DFT results

formula; space group; system; functional; atomic volume [Å3/atom]; experiment
AgCd₂AlTe₄; I4̄2m, No. 121; -; DFT (LDA); 31.3; -
Cs₂Cd₂SPo₂; C2/m, No. 12; -; DFT (LDA); 36.9; -
Zr₂AgSi; P4/mmm, No. 123; -; DFT-HSE06; 18.5; -
W₂O₂Cl₅F; C2/m, No. 12; -; rVV10; 22.5; -
LaFe₂C₂; I4/mmm, No. 139; +1.5% biaxial strain in the (001) plane; DFT-r2SCAN; 12.5; -
ordered Ca₂SnSe₀.₅S₃.₅; Pm, No. 6; -; r²SCAN+SOC; 23.3; -
Mg2NbPd3; P4/mmm; +1% biaxial strain in the (100) plane; DFT-PBEsol; 15.7; -
MgYNi2Ga2; C2/m; -; DFT-PBEsol; 16.3; -
ordered Sc₀.₅In₀.₂₅Al₀.₂₅N; C2/m, No. 12; -2.4% uniaxial strain along [100]; PET-MAD-S 1.6 (machine-learned potential); 10.7; -
La₆Tl₃In; Pmm2, No. 25; -; vdW-DF-cx; 31.8; -
MgGa; Pm3̄m, No. 221; -; r²SCAN+SOC; 18.7; MgGa (I41/a): volume 19.16 Å³/atom (diffraction)
NbIrGe; P6̄m2, No. 187; -; mBEEF; 14.9; NbIrGe (Pnma): volume 15.52 Å³/atom (diffraction)
InGa2AlSb3As; Amm2; -; DFT-r2SCAN; 28.9; -
YAu₂Si₂; I4/mmm, No. 139; -; DFT-r2SCAN; 18.4; -
zinc blende beryllium sulphide; -; -; AFQMC; 14.3; -
ordered Si₀.₇₅Sn₀.₂₅; Pm3̄m, No. 221; -; vdW-DF3-opt1; 18.5; -
K₂BeO₂; I4/mmm, No. 139; -; SCAN; 18.0; -
Nb₄B₂SnTe; P6̄m2, No. 187; -; MACE-MPA-0 (machine-learned potential); 16.4; -
TiHf2B6; P6/mmm; -; DFT-r2SCAN; 9.5; -
Rh2GaGe; Fm-3m; -; PET-OMat-S (machine-learned potential); 14.3; -
ordered Cd₀.₂₅Hg₀.₂₅Zn₀.₅S; P4̄2m, No. 111; -; DFT-PBEsol; 21.9; -
Ti₆In₂C; P4/mmm, No. 123; -; MACE-MPA-0 (machine-learned potential); 16.4; -
TiNbCN; P4/mmm, No. 123; -; PET-OMAD-S (machine-learned potential); 10.3; -
wurtzite CdSe; P63mc; -; DFT-PBEsol; 28.3; volume 28.05 Å³/atom (diffraction)